Calculated properties

crystal & space group & system & method & remark & result & experiment \\
\hline
Cs2OsCl6 & Fm-3m & - & PBEsol & without LO-TO splitting & top optical phonon 347 cm⁻¹ & - \\
monoclinic MgZnSnO$_{4}$ & Cm, #8 & S$_{O}$ center (site 5 of 6), site fraction 1/16 & HSE06 & doubtful & calculated widest gap near the Fermi level 1.287 eV & - \\
hexagonal Hf$_{4}$C$_{3}$Ge & P6$_{3}$/mmc, #194 & - & PBEsol & - & density of states within about 0.4 eV of the Fermi level 0.207 states/eV per atom & - \\
gamma′-Ni$_{3}$Al & Pm$\bar{3}$m, #221 & - & HSE06 & doubtful: it includes the strain energy of another functional's geometry & energy of formation -0.47 eV per atom & formation enthalpy = -160 kJ/mol (give or take 0.017, at room temperature, by solution calorimetry) \\
monoclinic ordered Mg$_{0.625}$Zn$_{0.375}$O & Pm, #6 & - & SevenNet-0 (machine-learned potential) & - & volume 12.3 Å³ per atom & - \\
orthorhombic Mo$_{2}$C & Pnnm, #58 & (110) facet, d$_{slab}$ = 10.4 Å & LDA & - & density of states within about 0.2 eV of the Fermi level 0.662 states/eV per atom & - \\
Zr$_{2}$TiTe$_{6}$ & - & neutral Ti$_{Zr}$ center in a sheet, 27 atoms per supercell & PBEsol & - & work function 4.91 eV & - \\
hexagonal TiSe & P$\bar{6}$m2, #187 & I$_{Se}$ center, site fraction 1/18 & PBEsol & - & substitution energy 2.21 eV & - \\
orthorhombic SrAu$_{2}$SnSe$_{4}$ & I222, #23 & (010) facet, d$_{slab}$ = 19.7 Å & SOGGA & - & ionization potential 5.29 eV & - \\
monoclinic ScIn$_{2}$Hf$_{4}$N$_{7}$ & C2/m, #12 & Pb$_{In}$ center, site fraction 1/4 & HSE06 & - & substitution energy 1.78 eV & - \\
tetragonal Sc$_{5}$PtNi$_{4}$ & P4/mmm, #123 & (101) facet, d$_{slab}$ = 9.3 Å & WC & doubtful: it includes the strain energy of another functional's geometry & surface energy 2.12 J/m² & - \\
MgCuSi & P31m & - & r2SCAN+D3(BJ) & - & density of states within about 0.4 eV of the Fermi level 0.372 states/eV per atom & - \\
monoclinic Ga$_{7}$P$_{4}$As$_{3}$ & Cm, #8 & neutral V$_{Ga}$ center (site 6 of 7), 42 atoms per supercell & r2SCAN+D3(BJ) & doubtful: the moment doesn't fit the electron count, so bands are partly filled on this k-mesh & net spin moment of the cell 1.667 μB; largest spin moment on one atom 0.285 μB & - \\
PrSF & P4/nmm & - & PET-OMat-S+D3(BJ) (machine-learned potential) & - & volume 18.1 Å³ per atom & volume = 18.06 Å³/atom (diffraction) \\
hexagonal HfMoNi$_{6}$ & P$\bar{6}$m2, #187 & Mn$_{Ni}$ center (site 1 of 2), site fraction 1/18 & PBEsol & - & density of states within about 0.4 eV of the Fermi level 0.770 states/eV per atom & - \\
trigonal ordered Ta$_{0.25}$Nb$_{1.75}$N & P3m1, #156 & O$_{N}$ center (site 2 of 4), site fraction 1/16 & SG4 & - & density of states within about 0.4 eV of the Fermi level 0.459 states/eV per atom & - \\